AgPdSc [Cmcm, #63] was studied in HSE06, where its compression modulus equals 106 GPa.
Within PET-OMat-S (machine-learned potential), Mg$_4$MnSe$_2$Te$_3$ [Imm2, #44] (remark: not the ground state) is found to have a compression modulus of 39 GPa.
Within SevenNet-l3i5 (machine-learned potential), MoN$_3$Y [Cmcm, #63] is found to have a compression modulus of 106 GPa.
Bi$_3$In$_2$SbTe$_2$ [P1, #1] was studied in PET-OMat-S (machine-learned potential), where its compression modulus equals 21 GPa.
Fe2Pd3Zn [P4/mmm] was studied in PBEsol, where its compression modulus equals 184 GPa.
Within r²SCAN, Al$_8$CoFeTi$_2$ [I4/mmm, #139] is found to have a compression modulus of 124 GPa.
NSSc$_2$ [R3m, #160] was studied in PET-OMat-S (machine-learned potential), where its compression modulus equals 132 GPa.
Cd$_2$MgSeTe$_2$ [C2, #5] was studied in PBEsol, where its compression modulus equals 48 GPa.
AlCaMgZn$_2$ [I-4m2, #119] was studied in SOGGA, where its compression modulus equals 56 GPa.
Within r²SCAN, beta-Ti3Au [Pm-3n] is found to have a compression modulus of 149 GPa.
Within PET-OMat-S (machine-learned potential), GaRuSc [Imma, #74] is found to have a compression modulus of 132 GPa.
Within PBEsol, CGaMo$_2$ [R3m, #160] is found to have a compression modulus of 214 GPa.
CdTa2O6 [C2/m] was studied in SevenNet-l3i5 (machine-learned potential), where its compression modulus equals 103 GPa.
Within PET-OMat-S (machine-learned potential), Ru$_2$Y$_3$Zn [P4/mmm, #123] is found to have a compression modulus of 82 GPa.
Within HSE06, HfMnRhRu [F-43m, #216] is found to have a compression modulus of 188 GPa.
Within HSE06, Hf5Al [Cmmm] is found to have a compression modulus of 104 GPa.
Within PET-OMat-S (machine-learned potential), AuBa [R-3m, #166] is found to have a compression modulus of 23 GPa.
Within PET-OMat-S (machine-learned potential), AlCo$_2$NiPtSi [I2$_1$2$_1$2$_1$, #24] is found to have a compression modulus of 155 GPa.
ScInN2 [R-3m] was studied in PET-MAD-S 1.6 (machine-learned potential), where its compression modulus equals 193 GPa.
GaHf$_2$Ni [P4/mmm, #123] was studied in HSE06, where its compression modulus equals 133 GPa.
Within r²SCAN, Ir$_3$Mo [Pm-3m, #221] is found to have a compression modulus of 362 GPa.
When Pd (Fm-3m) is measured, the bulk modulus is 180.8 GPa (300 K). Pd [Fm-3m, #225] was studied in PBEsol, where its compression modulus equals 205 GPa.
S$_7$Si$_2$Y$_2$ [C2/m, #12] was studied in PBEsol, where its compression modulus equals 51 GPa.
Experimentally, Ti3N4 (I-43d) has a bulk modulus of 290 GPa (X-ray P-V equation of state in a diamond anvil cell). Within r²SCAN, Ti3N4 [C2/m] is found to have a compression modulus of 224 GPa.
Ca4Zn [I4/mmm] was studied in HSE06, where its compression modulus equals 20 GPa.
Ti3Mo2WGe2Si [Amm2] was studied in PBEsol, where its compression modulus equals 192 GPa.
Within PET-OMat-S (machine-learned potential), Au$_2$Mo$_3$V$_3$ [R32, #155] is found to have a compression modulus of 213 GPa.
CuGaNi$_3$Zr [R3m, #160] was studied in PBEsol, where its compression modulus equals 180 GPa.
Mg2ScAg [F-43m] was studied in HSE06, where its compression modulus equals 57 GPa.
CCr$_2$NTi$_2$ [Imma, #74] was studied in HSE06, where its compression modulus equals 279 GPa.
Within PBEsol, TiNbSi4C6 [Pmm2] is found to have a compression modulus of 206 GPa.
Within r²SCAN, NiPd3O4 [Fmmm] is found to have a compression modulus of 188 GPa.